Within CHGNet 0.3.0 (machine-learned potential), Ti<sub>3</sub>Co<sub>2</sub>Ir<sub>3</sub> (space group P-62m) (-2.4% uniaxial strain along [0001]) is found to have an average volume per atom of 14 Å³ per atom.
Mg<sub>2</sub>Sc<sub>6</sub>NO (space group Fm-3m) was studied in AM05, where its average volume per atom equals 18 Å³ per atom.
Within PBEsol, GaAl<sub>3</sub>Sb<sub>4</sub> (space group Pm) is found to have an average volume per atom of 29 Å³ per atom.
Within MS0, BaZn<sub>2</sub>O<sub>3</sub> (space group Immm) is found to have an average volume per atom of 13 Å³ per atom.
Ba3SrTaNbO9 (space group P3m1) was studied in LDA, where its average volume per atom equals 15 Å³ per atom.
CsAuS3 (space group C2/c) was studied in PBEsol, where its average volume per atom equals 28 Å³ per atom.
Within r²SCAN, RaTiO3 (space group Pm-3m) is found to have an average volume per atom of 13 Å³ per atom.
Within MS-PBEl, Ag<sub>4</sub>CaSb<sub>2</sub> (space group R-3m) is found to have an average volume per atom of 22 Å³ per atom.
BaSrCa2Zn2Te6 (space group Amm2) was studied in PET-OMAD-S (machine-learned potential), where its average volume per atom equals 31 Å³ per atom.
Within HISS, CrNi (space group P4/mmm) is found to have an average volume per atom of 10 Å³ per atom.
stannite-type CZTSe (+1% biaxial strain in the (110) plane) was studied in PBEsol, where its average volume per atom equals 23 Å³ per atom. When unstrained Cu2ZnSnSe4 (I-42m) is measured, the volume is 22.93 Å³/atom (diffraction).
MgCd<sub>2</sub>S<sub>2</sub>Te (space group P3m1) (at 1.5 GPa) was studied in HSE06, where its average volume per atom equals 27 Å³ per atom.
Sc3Zr3Ru3CuPt2 (space group Imm2) was studied in PET-OMat-S (machine-learned potential), where its average volume per atom equals 18 Å³ per atom.
Y3GaN (space group Pm-3m) (+0.8% uniaxial strain along [001]) was studied in MACE-MPA-0 (machine-learned potential), where its average volume per atom equals 22 Å³ per atom.
GaBr<sub>2</sub>I (space group P6<sub>3</sub>/mmc) was studied in r²SCAN, where its average volume per atom equals 41 Å³ per atom.
Na<sub>3</sub>ZnF<sub>6</sub> (space group R3) was studied in HSE06, where its average volume per atom equals 13 Å³ per atom.
TiNbRu (space group I4mm) was studied in mBEEF, where its average volume per atom equals 16 Å³ per atom.
BaNiBr<sub>6</sub> (space group R-3m) was studied in HSE06, where its average volume per atom equals 31 Å³ per atom.
CaTiO<sub>3</sub> (calcium titanate) (space group Imma) was studied in r²SCAN, where its average volume per atom equals 11 Å³ per atom. In the lab, CaTiO3 (Pnma) shows a volume of 11.17 Å³/atom (298 K, diffraction).
Within AM05, MgHgTe<sub>2</sub> (space group I-42d) (at 3 GPa) is found to have an average volume per atom of 32 Å³ per atom.
Within r²SCAN, CuAl2-type AgIn<sub>2</sub> is found to have an average volume per atom of 22 Å³ per atom. Experimentally, AgIn2 (I4/mcm) has a volume of 22.17 Å³/atom (diffraction).
Sn4Ge7Si (space group P3m1) (-2% biaxial strain in the (0001) plane) was studied in r²SCAN, where its average volume per atom equals 26 Å³ per atom.
LiYRhBi (space group F-43m) was studied in r²SCAN, where its average volume per atom equals 19 Å³ per atom.
Within SCAN+rVV10, LaTi<sub>2</sub>MgC (space group P4/mmm) is found to have an average volume per atom of 20 Å³ per atom.
Within MACE-MPA-0 (machine-learned potential), TaVGe (space group P4/nmm) is found to have an average volume per atom of 15 Å³ per atom.
Within PBEsol, Zr<sub>2</sub>TiPd<sub>3</sub>Zn<sub>6</sub> (space group Imm2) is found to have an average volume per atom of 15 Å³ per atom.
CuAuIn4 (space group P4/mmm) was studied in mBEEF, where its average volume per atom equals 22 Å³ per atom.
Within MACE-MPA-0 (machine-learned potential), Zr<sub>3</sub>Ru<sub>3</sub>Ir<sub>3</sub>Al<sub>2</sub>In (space group Imm2) is found to have an average volume per atom of 16 Å³ per atom.
SrIn2O4 (space group P21) was studied in r²SCAN, where its average volume per atom equals 15 Å³ per atom. In experiments on SrIn2O4 (Pnma), the volume is 13.10 Å³/atom (diffraction).
double perovskite K<sub>2</sub>LiInF<sub>6</sub> was studied in optPBE-vdW, where its average volume per atom equals 14 Å³ per atom.
Within LDA, GaS (gallium(II) sulfide) (space group Pnnm) is found to have an average volume per atom of 19 Å³ per atom. In experiments on GaS (P63/mmc), the volume is 21.57 Å³/atom (diffraction).
Within r²SCAN, Pb3Sn2S3Se2 (space group R3m) (at 2 GPa) is found to have an average volume per atom of 26 Å³ per atom.